DFT results

revPBE+D3(BJ) run on zinc monoselenide (ZnSe) (P4/nmm), -1.5% biaxial strain parallel to (001) finished: computed bandgap = 1.55 eV [expt.: unstrained ZnSe (sphalerite, F-43m): band gap = 2.58 eV (at Γ)]
PBEsol run on HfZrNbN3 (Imm2), uniaxial [100] strain of +2% finished: computed bandgap = 0.00 eV
HSE06@PBE run on Ge2SiN4 (I-42d), -1.2% biaxial strain parallel to (001) finished: computed bandgap = 4.11 eV
PBE run on B1 rubidium chloride, cell parameters taken from KCl finished: computed bandgap = 5.31 eV [expt.: unstrained RbCl (NaCl type, Fm-3m): band gap = 8.2 eV]
PBEsol run on TiCo (Pm-3m), +0.75% biaxial strain in the (001) plane finished: computed bandgap = 0.00 eV [expt.: unstrained TiCo (Pm-3m): band gap = 0 eV (a metal, no gap)]
vdW-DF-C09 run on wurtzite indium monoantimonide, initialized in the wurtzite phase finished: computed bandgap = 0.00 eV [expt.: InSb (zincblende, F-43m): band gap = 0.18 eV (298 K)]
PW91 run on TiPdZn2 (Fm-3m) finished: computed bandgap = 0.00 eV
PBEsol run on Ti3Co3GeSi2 (P-62m), at 3 GPa finished: computed bandgap = 0.00 eV
PBE run on NbW2MoS8 (Imm2), uniaxial [001] strain of -4.5% finished: computed bandgap = 0.00 eV
PBE+D3(BJ) run on HfSnS2Se2 (P2/m) finished: computed bandgap = 0.00 eV
GW (G0W0 from PBE) run on ordered WS0.75Se1.25 (Pm), under +1.2% shear between [010] and [001] finished: computed bandgap = 1.13 eV
PBE0@PBE run on GaAlO3 (Cm), under an applied pressure of 10 GPa finished: computed bandgap = 5.87 eV [expt.: GaAlO3 (alloy, R-3c): band gap = 6.45 eV (film, XPS energy-loss onset)]
PBEsol run on Mg2CdZnO4 (C2/m), -1% biaxial strain parallel to (100) finished: computed bandgap = 0.76 eV
PBE+SOC run on InGa2N2As (P3m1), -3% biaxial strain parallel to (11-20) finished: computed bandgap = 0.00 eV
PBE0 run on high quartz (silicon(IV) oxide) finished: computed bandgap = 8.17 eV [expt.: SiO2 (amorphous, fused silica): band gap = 9.0 eV (298 K)]
LDA run on Pt4Ni4GeSi7 (Pm), -3.6% biaxial strain parallel to (001) finished: computed bandgap = 0.00 eV
PBEsol run on BaZrO2 (R3m) finished: computed bandgap = 0.00 eV
GW (G0W0 from PBE) run on cubic barium zirconium oxide, uniaxial [111] strain of +2% finished: computed bandgap = 4.56 eV [expt.: unstrained BaZrO3 (cubic perovskite, Pm-3m): band gap = 5.3 eV]
HSE06 run on Na3VO4 (I-42m) finished: computed bandgap = 5.45 eV
PBE run on ZnSn3O4, sheet finished: computed bandgap = 2.50 eV
RPBE run on rubidium auride (RbAu) (Pm-3m) finished: computed bandgap = 0.83 eV
PBEsol run on CoNiB (Ima2) finished: computed bandgap = 0.00 eV
PBEsol run on InAlO3 (R3c), +2% biaxial strain parallel to (0001) finished: computed bandgap = 2.18 eV
HSE06@PBE run on matlockite-type BaFI, uniaxial [100] strain of -0.8% finished: computed bandgap = 4.77 eV
GW (G0W0 from LDA) run on tetragonal barium metatitanate finished: computed bandgap = 3.41 eV [expt.: band gap = 3.3 eV (perovskite, approximate)]
PBEsol+D3(BJ) run on La4O3S3 (P2/m), at 6 GPa finished: computed bandgap = 1.03 eV
HSE06@PBE run on Si2GeO6 (C2), +2.25% equibiaxial strain in (001), other strain components zero finished: computed bandgap = 6.39 eV
HSE06@PBE run on Al3B5N8 (C2) finished: computed bandgap = 4.33 eV
vdW-DF-cx run on Ge4N4OS (Cm), -3% equibiaxial strain in (001), other strain components zero finished: computed bandgap = 3.01 eV
PBEsol run on ordered GaTe0.5Se0.5 (Fmmm), -0.5% biaxial strain parallel to (001) finished: computed bandgap = 0.00 eV [expt.: GaTe0.5Se0.5 (alloy, monoclinic, C2/m): band gap = 1.8 eV (nanostructure, photoluminescence)]
GW (G0W0 from PBE) run on boron nitride (BN) (Fmm2), -2.4% biaxial strain parallel to (010) finished: computed bandgap = 5.11 eV [expt.: unstrained BN (phase not stated): band gap = 5.9 eV (298 K)]
PBEsol run on Ba2SrTi3O9 (Cmmm), +2% biaxial strain parallel to (001) finished: computed bandgap = 1.67 eV